Computed values

When Cs2Se (phase not stated) is measured, the density is 4.39 g/cm³ (pycnometric). Calculations on cesium selenide (P63/mmc) with DFT (PBE) yield a D_calc of 4.385 g/cm3, an average nearest-neighbor distance of 3.684 angstrom, a cell length a of 6.059 angstrom, a lattice constant c of 8.215 angstrom and an average distance from the Se site to its 3 nearest neighbors of 3.498 angstrom.
When Li2AuSn (F-43m) is measured, a = 6.438 Å (diffraction). Calculations on Li2AuSn (F-43m) with DFT (PBEsol) yield a D_calc of 8.208 g/cm3, an average nearest-neighbor distance of 2.787 angstrom, a cell length a of 6.437 angstrom and an average distance from the Sn site to its 8 nearest neighbors of 2.787 angstrom.